{"compound": "SnSe (stannous selenide)", "space_group": "I4/mmm", "system": "pressure: 2 GPa", "method": "rVV10", "remark": "without LO-TO splitting", "highest-frequency Γ mode without LO–TO splitting [cm^-1]": 158}
{"compound": "CaVZnF6", "space_group": "P312", "system": "+1.2% biaxial strain in the (0001) plane", "method": "CAM-B3LYP", "remark": "without LO-TO splitting", "highest-frequency Γ mode without LO–TO splitting [cm^-1]": 448}
{"compound": "ZrAl3-type InPd₃", "system": "(100) plane strained biaxially by -1%", "method": "PBEsol", "remark": "without LO-TO splitting", "highest-frequency Γ mode without LO–TO splitting [cm^-1]": 214}
{"compound": "B₃GaP₄", "space_group": "P3m1", "method": "r2SCAN", "remark": "without LO-TO splitting", "highest-frequency Γ mode without LO–TO splitting [cm^-1]": 766}
{"compound": "GeSe (germanium(II) selenide)", "space_group": "R3̄m", "method": "BEEF-vdW", "remark": "doubtful: it relaxed to a cell whose proportions differ from the given one's by over 8%; without LO-TO splitting", "highest-frequency Γ mode without LO–TO splitting [cm^-1]": 247, "measured": "GeSe (gamma, hexagonal layered, P63mc): highest zone-centre phonon = 269 cm⁻¹ (Raman spectroscopy)"}
{"compound": "3R-NbS2", "space_group": "R3m", "system": "-1% biaxial strain in the (0001) plane", "method": "optB88-vdW", "remark": "without LO-TO splitting", "highest-frequency Γ mode without LO–TO splitting [cm^-1]": 378, "measured": "unstrained NbS2 (3-layer polytype, R3m): highest zone-centre phonon = 450 cm⁻¹ (Raman spectroscopy)"}
{"compound": "TaSb₄", "space_group": "C2/c", "system": "at the lattice parameters of VSb₄", "method": "PET-OMat-S (machine-learned potential)", "remark": "without LO-TO splitting", "highest-frequency Γ mode without LO–TO splitting [cm^-1]": 211}
{"compound": "MgHe₂TiF₆", "space_group": "Fm3̄m", "method": "LDA", "remark": "without LO-TO splitting", "highest-frequency Γ mode without LO–TO splitting [cm^-1]": 689}
{"compound": "Ga₅InPSb₅", "space_group": "Pmm2", "method": "PET-OMat-S (machine-learned potential)", "remark": "without LO-TO splitting", "highest-frequency Γ mode without LO–TO splitting [cm^-1]": 285}
{"compound": "MgSnPAs", "space_group": "I212121", "method": "PET-MAD-S 1.6 (machine-learned potential)", "remark": "without LO-TO splitting", "highest-frequency Γ mode without LO–TO splitting [cm^-1]": 333}
{"compound": "GeSi3", "space_group": "P-4m2", "system": "at 1.5 GPa", "method": "PBEsol", "remark": "without LO-TO splitting", "highest-frequency Γ mode without LO–TO splitting [cm^-1]": 496, "measured": "Si0.75Ge0.25 (diamond-type random alloy, Fd-3m): highest zone-centre phonon = 502 cm⁻¹ (film, 300 K, Raman scattering)"}
{"compound": "IrV", "space_group": "Pm3̄m", "method": "LDA", "remark": "doubtful; without LO-TO splitting", "highest-frequency Γ mode without LO–TO splitting [cm^-1]": 123}
{"compound": "Rb2LiYI6", "space_group": "Fm-3m", "method": "r2SCAN", "remark": "without LO-TO splitting", "highest-frequency Γ mode without LO–TO splitting [cm^-1]": 194}
{"compound": "Mg2AgAlTe4", "space_group": "I-42m", "method": "PET-OMAD-S (machine-learned potential)", "remark": "without LO-TO splitting", "highest-frequency Γ mode without LO–TO splitting [cm^-1]": 302}
{"compound": "Ba2Ir2RhAuB4", "space_group": "C222", "method": "PBEsol", "remark": "without LO-TO splitting", "highest-frequency Γ mode without LO–TO splitting [cm^-1]": 633}
{"compound": "WFr₂OCl₅", "space_group": "I4mm", "system": "(001) plane strained biaxially by +3%", "method": "PET-MAD-S 1.6 (machine-learned potential)", "remark": "without LO-TO splitting", "highest-frequency Γ mode without LO–TO splitting [cm^-1]": 972}
{"compound": "LiAg2Ge", "space_group": "Fm-3m", "method": "PET-OMAD-S (machine-learned potential)", "remark": "without LO-TO splitting", "highest-frequency Γ mode without LO–TO splitting [cm^-1]": 328}
{"compound": "PbCdGeO₄", "space_group": "Pmc2₁", "system": "(100) in-plane biaxial strain of +1.6%, no out-of-plane cell relaxation", "method": "r2SCAN", "remark": "without LO-TO splitting", "highest-frequency Γ mode without LO–TO splitting [cm^-1]": 526}
{"compound": "LaCu4In", "space_group": "F-43m", "method": "vdW-DF3-opt1", "remark": "without LO-TO splitting", "highest-frequency Γ mode without LO–TO splitting [cm^-1]": 226}
{"compound": "FrScS2", "space_group": "P63/mmc", "method": "PBEsol", "remark": "without LO-TO splitting", "highest-frequency Γ mode without LO–TO splitting [cm^-1]": 350}
{"compound": "SiO2", "space_group": "I-42d", "system": "+2% uniaxial strain along [110]", "method": "PBEsol", "remark": "without LO-TO splitting", "highest-frequency Γ mode without LO–TO splitting [cm^-1]": 1110, "measured": "unstrained SiO2 (rutile (stishovite), P42/mnm): highest zone-centre phonon = 967 cm⁻¹ (Raman scattering)"}
{"compound": "PtS (platinous sulfide)", "space_group": "P4₂/mmc", "system": "-1% uniaxial deformation along [100]", "method": "WC", "remark": "without LO-TO splitting", "highest-frequency Γ mode without LO–TO splitting [cm^-1]": 473}
{"compound": "Cu4Si", "space_group": "I4/m", "system": "+2.25% uniaxial strain along [001], other dimensions held", "method": "PBEsol", "remark": "without LO-TO splitting", "highest-frequency Γ mode without LO–TO splitting [cm^-1]": 270}
{"compound": "Ir4In4AlB", "space_group": "C2/m", "method": "PET-OMAD-S (machine-learned potential)", "remark": "without LO-TO splitting", "highest-frequency Γ mode without LO–TO splitting [cm^-1]": 664}
{"compound": "CdMnIn₂F₆", "space_group": "Fm3̄m", "system": "at the lattice parameters of In₂MnZnF₆", "method": "PBEsol", "remark": "without LO-TO splitting", "highest-frequency Γ mode without LO–TO splitting [cm^-1]": 521}
{"compound": "AuHf", "space_group": "P4/nmm", "system": "at the lattice parameters of TaAu", "method": "HSE06", "remark": "without LO-TO splitting", "highest-frequency Γ mode without LO–TO splitting [cm^-1]": 179}
{"compound": "Cd₃S₂Te", "space_group": "I4̄m2", "method": "PBEsol", "remark": "without LO-TO splitting", "highest-frequency Γ mode without LO–TO splitting [cm^-1]": 266}
{"compound": "ZB indium monophosphide", "system": "under +5.4% shear between [001] and [110]", "method": "PBEsol", "remark": "without LO-TO splitting", "highest-frequency Γ mode without LO–TO splitting [cm^-1]": 299, "measured": "unstrained InP (zinc blende (B3), F-43m): highest zone-centre phonon = 306.9 cm⁻¹ (confocal micro-Raman)"}
{"compound": "ZrSi3CGe3", "space_group": "R3m", "method": "PBEsol", "remark": "without LO-TO splitting", "highest-frequency Γ mode without LO–TO splitting [cm^-1]": 694}
{"compound": "Sc₃As₂S", "space_group": "P3̄m1", "system": "(0001) plane strained biaxially by +1.2%", "method": "LDA", "remark": "without LO-TO splitting", "highest-frequency Γ mode without LO–TO splitting [cm^-1]": 310}
{"compound": "ZnO (zinc monoxide)", "space_group": "P3m1", "system": "(0001) plane strained biaxially by -1.2%", "method": "HSE06", "remark": "without LO-TO splitting", "highest-frequency Γ mode without LO–TO splitting [cm^-1]": 583, "measured": "unstrained ZnO (P63mc): highest zone-centre phonon = 551.7 cm⁻¹ (single crystal, 10 K, inelastic neutron scattering)"}
{"compound": "Ag2CdI4", "space_group": "I-42m", "method": "HISS", "remark": "without LO-TO splitting", "highest-frequency Γ mode without LO–TO splitting [cm^-1]": 144}